Calculated properties

- B3Sb2As [P3m1]: r2SCAN cell volume per atom 16.7 Å^3/atom
- Rh3Co2 [R-3m]: optPBE-vdW cell volume per atom 13.1 Å^3/atom
- beta-tungsten monoboride [Cmcm], under uniaxial strain of -0.8% in the [010] direction: HISS+SOC cell volume per atom 10.1 Å^3/atom [experiment: unstrained WB (I41/amd): volume 10.27 Å³/atom (diffraction)]
- Cs2ScI5 [P4/mmm], under uniaxial strain of -0.75% in the [001] direction: MS-PBEl cell volume per atom 56.0 Å^3/atom
- Cd5Hg3Se6Te2 [R3m], under uniaxial strain of +1.5% in the [1-100] direction: MACE-MPA-0 (machine-learned potential) cell volume per atom 32.4 Å^3/atom
- In2W3O12 [Pbcn]: r²SCAN+D3(BJ)-ATM cell volume per atom 18.4 Å^3/atom [experiment: volume 18.38 Å³/atom (diffraction)]
- TiSn3O8 [Immm], +2% biaxial strain in the (001) plane: PBEsol cell volume per atom 12.1 Å^3/atom
- ordered InP0.5As0.5 [Pm], under biaxial strain of +0.8% in the (001) plane: PBEsol cell volume per atom 27.0 Å^3/atom
- tetragonal ZnV2O4, at 2 gigapascals: PBEsol cell volume per atom 10.2 Å^3/atom [experiment: ZnV2O4 (Fd-3m) at ambient pressure: volume 10.62 Å³/atom (diffraction)]
- ZnAl2SnN4 [I-42m]: PBEsol cell volume per atom 11.8 Å^3/atom
- AuF2 [Cmce]: rVV10 cell volume per atom 15.7 Å^3/atom
- Ta2CrMn [Fm-3m]: SevenNet-l3i5 (machine-learned potential) cell volume per atom 14.7 Å^3/atom